formula & space group & case & method & remark & result & expt. \\
\hline
MoSe2 & - & sheet & PET-MAD-S 1.6 (machine-learned potential) & without LO-TO splitting & highest optical phonon frequency at Γ 313 cm-1 & - \\
VC & P-6m2 & - & PET-MAD-S 1.6 (machine-learned potential) & - & ΔE relative to the B1 phase 226.5 meV/atom & - \\
Pt5Ni3Ge2Si6 & Pm, #6 & - & DFT (PBE) & - & a-axis length 5.543 Å; unit cell dimension b 3.537 Å; lattice parameter c 11.88 Å; D_calc 10.44 g cm⁻³; average nearest-neighbor distance ⟨dNN⟩ 2.387 Å; β (conventional cell) 90.14 degrees & - \\
B2 ruthenium monoaluminide & Pm-3m, #221 & +2.4% axial strain along [110] at fixed cross-section & DFT (PBEsol) & - & DOS near EF (about ±0.2 eV) 0.796 states/eV per atom; mean Fermi velocity ⟨vF⟩ 5.544 10⁵ m/s; elastic strain energy 8.715 meV/atom; uniaxial stress (tension positive) 8.377 GPa & - \\
cubic spinel cadmium indium oxide & - & - & r2SCAN+D4 & - & computed Eg^dir 1.496 eV & - \\
InGaAl2N4 & P3m1, #156 & - & DFT (PBEsol) & without LO-TO splitting & highest optical phonon frequency at Γ 782 cm-1 & - \\
Re3MoS4Se4 & Pm, #6 & - & DFT-LDA & - & DOS near EF (about ±0.4 eV) 0.385 states/eV per atom & - \\
hexagonal lanthanum trichloride & - & +1.2% (0001) biaxial strain & DFT (PBE) & - & elastic strain energy 0.608 meV/atom; mean in-plane stress (negative in compression) 0.405 GPa & - \\
Hf2N2S & P63/mmc, #194 & -4.5% (0001) biaxial strain & DFT (PBEsol) & without LO-TO splitting & highest optical phonon frequency at Γ 715 cm-1 & - \\
Au3Cu3Sn2 & Amm2, #38 & under uniaxial strain of +4.5% in the [100] direction & DFT (PBEsol) & - & a-axis length 4.534 Å; unit cell dimension b 6.010 Å; lattice parameter c 9.712 Å; D_calc 12.79 g cm⁻³; average nearest-neighbor distance ⟨dNN⟩ 2.670 Å; distance from tin to the closest atom in its first coordination shell 2.721 Å & - \\
monoclinic HfO2 & P21/c & at 7.5 GPa & DFT (PBEsol) & - & a-axis length 5.008 Å; unit cell dimension b 5.183 Å; lattice parameter c 5.125 Å; D_calc 10.63 g cm⁻³; average nearest-neighbor distance ⟨dNN⟩ 2.055 Å; distance from hafnium to the closest atom in its first coordination shell 2.027 Å & HfO2 (P21/c): a = 5.116, b = 5.172, c = 5.295 Å (on the paper's own axes); HfO2 (monoclinic, P21/c) at ambient pressure: density 10.3 g/cm³ (powder) \\
PbAl2S4 & Cccm, #66 & +2% biaxial strain parallel to (001), zero out-of-plane strain & DFT-LDA & - & reciprocal of the direction-averaged inverse hole effective mass 0.813 m₀ & - \\
SnC8Si & P1 & P1 order with 60% unlike pairs & GFN1-xTB (tight binding) & - & average volume per atom 7.9 Å3/atom & - \\
Nb2WMoO8 & Pmmm, #47 & - & DFT (r2SCAN) & doubtful: it includes the strain energy of another functional's geometry & E_f -2.30 eV per atom & - \\
Ga3B3N5As & Cm, #8 & under uniaxial strain of +2.4% in the [100] direction & DFT (PBE) & - & elastic strain energy 2.508 meV/atom; uniaxial stress (tension positive) 2.915 GPa & - \\
MgZnO2 & P3m1, #156 & +0.8% (0001) biaxial strain & DFT (PBE) & - & a-axis length 3.325 Å; lattice parameter c 15.51 Å; D_calc 4.082 g cm⁻³; average nearest-neighbor distance ⟨dNN⟩ 2.002 Å; distance from zinc to the closest atom in its first coordination shell 2.008 Å; d_max from Zn to its first coordination shell 2.026 Å & - \\
Ga5AlN6 & P3m1, #156 & - & DFT (PBEsol) & - & a-axis length 3.172 Å; lattice parameter c 15.48 Å; D_calc 5.661 g cm⁻³; average nearest-neighbor distance ⟨dNN⟩ 1.932 Å & - \\
Pt4Co2Ge3 & Amm2, #38 & - & DFT (PBE) & - & average volume per atom 14.6 Å3/atom & - \\
VTaC2 & R-3m, #166 & - & DFT (PBE) & - & a-axis length 3.076 Å; lattice parameter c 14.87 Å; D_calc 10.46 g cm⁻³; average nearest-neighbor distance ⟨dNN⟩ 2.149 Å; distance from tantalum to the closest atom in its first coordination shell 2.201 Å; d_max from Ta to its first coordination shell 2.201 Å & - \\
GaBP2 & P-4m2 & - & revPBE & - & single-crystal elastic constant C33 205.3 GPa; single-crystal elastic constant C44 91.06 GPa & - \\
In5AlP6 & Cm, #8 & +3% axial strain along [001] at fixed cross-section & r2SCAN+D3(BJ) & - & reciprocal of the direction-averaged inverse hole effective mass 0.198 m₀ & - \\
CoCl2 (cobaltous chloride) & - & isolated sheet, uniaxial strain of -0.75% parallel to the shortest primitive vector & HSE03 & - & E_vac − E_CBM 4.05 eV & - \\
rock-salt lanthanum monoantimonide & - & - & DFT (PBE) & - & a-axis length 6.546 Å; D_calc 6.173 g cm⁻³; average nearest-neighbor distance ⟨dNN⟩ 3.273 Å; distance from antimony to the closest atom in its first coordination shell 3.273 Å; d_max from Sb to its first coordination shell 3.273 Å & a = 6.48 Å (NaCl type (B1)) \\
t-elemental selenium & - & +1.6% (10-10) biaxial strain & r2SCAN+D4 & - & average volume per atom 27.5 Å3/atom & unstrained Se (P3221): volume 27.10 Å³/atom (diffraction) \\